Computed values

With self-consistent phonons (a learned potential corrected by r2SCAN, on DFT's structure as the potential relaxed it when warm), we obtain for CaPaF6 in Fm-3m a SCPH lattice vibrational free energy at room temperature (r2SCAN-corrected machine-learned force field) of -13.6 meV/atom and an anharmonicity score σ^A at room temperature from SCPH using an r2SCAN-corrected MLIP of 0.293.
With self-consistent phonons (a learned potential corrected by r2SCAN, on DFT's structure as the potential relaxed it when warm), we obtain for Zn3As2O6 in P21/c a SCPH lattice vibrational free energy at room temperature (r2SCAN-corrected machine-learned force field) of 27.6 meV/atom and an anharmonicity score σ^A at room temperature from SCPH using an r2SCAN-corrected MLIP of 0.249.
Calculations on MgCd3Se4 in P-43m with self-consistent phonons (a learned potential corrected by r2SCAN+rVV10, on DFT's structure as the potential relaxed it when warm) yield a SCPH lattice vibrational free energy at room temperature (r2SCAN-corrected machine-learned force field) of -44.2 meV/atom, an equilibrium volume at room temperature (SCPH, r2SCAN-corrected MLIP) of 27.91 A^3/atom and a SCPH anharmonicity parameter σ at room temperature with an interatomic potential corrected to the r2SCAN+rVV10 level of 0.266.
Calculations on beta-silver gallate with self-consistent phonons (a learned potential corrected by r2SCAN, on DFT's structure as the potential relaxed it when warm) yield a SCPH lattice vibrational free energy at room temperature (r2SCAN-corrected machine-learned force field) of 10.6 meV/atom, an equilibrium volume at room temperature (SCPH, r2SCAN-corrected MLIP) of 13.75 A^3/atom and an anharmonicity score σ^A at room temperature from SCPH using an r2SCAN-corrected MLIP of 0.25. When it is measured, the volume is 13.59 Å³/atom (293 K, diffraction).